We ran rev-vdW-DF2 on YbCl2 (No. 61) and found that its calculated smallest direct gap is 0.94 eV. We ran optB86b-vdW on NaSc(SeO3)2 (Pnma) and found that its formation energy is -1.8 eV atom⁻¹. We ran HSEsol on Ti3O5(OH)2 (C2/m) and found that its volume per atom is 11 Å³ per atom. As measured, it has a volume of 11.31 Å³/atom (300 K, diffraction). When Li2GeO3 (No. 36) is calculated with r2SCAN+D4 (remark: the highest polar mode's), the transverse optical phonon frequency at the Γ point is 814 cm⁻¹. When pyrite-type PtSb2 (No. 205) is calculated with PBE+D3, the cell length a is 6.473 Å. When PtSb2 (Pa-3) is measured, a = 6.442 Å (diffraction). When CuCd(SeO3)2 (No. 14) is calculated with rVV10, the cell length a is 7.681 Å, the unit-cell edge length b is 10.488 Å, the unit-cell edge length c is 7.276 Å and the interaxial angle β is 93.73 deg. When MgIn2S4 (Imma) (on the r2SCAN structure) is calculated with DD-r2SCANH with spin-orbit coupling, the calculated energy gap is 2.4 eV. When marcasite FeTe2 is calculated with r2SCAN, the formation energy is -0.1 eV atom⁻¹. In experiments on it, the formation enthalpy is -17.2 kcal/mol (298 K). We ran PBE on A15 Nb3Ge (Pm-3n) and found that its volume per atom is 17 Å³ per atom. In experiments on it, the volume is 17.25 Å³/atom (diffraction). We ran vdW-DF-cx on Na2MnGe2Se6 (No. 140) and found that its formation energy is -0.5 eV atom⁻¹. We ran PBE on Sc5Pb3 (No. 193) and found that its formation energy is -0.5 eV atom⁻¹. When it is measured, the formation enthalpy is -490 kJ/mol (give or take 0.03, by direct synthesis calorimetry). We ran vdW-DF3-opt2 on C15 NbCr2 (No. 227) and found that its cell length a is 6.899 Å. Experimentally, it has a = 6.99 Å (MgCu2 type). We ran BLYP on SmAlO3 perovskite and found that its total (electronic + ionic) dielectric constant is 21. As measured, it has a static permittivity of 20 (perovskite, ceramic, at microwave frequency). When Ni2TiAl (No. 225) is calculated with HSE06, the site-resolved spin magnetic moment of Ni is 0.21 μ_B. When zinc blende GaAs (r2SCAN-optimized structure) is calculated with G₀W₀@r2SCAN, the calculated smallest direct gap is 1.51 eV. In experiments on it, the band gap is 1.43 eV (zincblende). We ran AM05 on zinc-blende BeS (F-43m) and found that its cell length a is 4.849 Å. Experiment gives BeS (F-43m) a = 4.863 Å (zinc blende, 298 K, X-ray diffraction).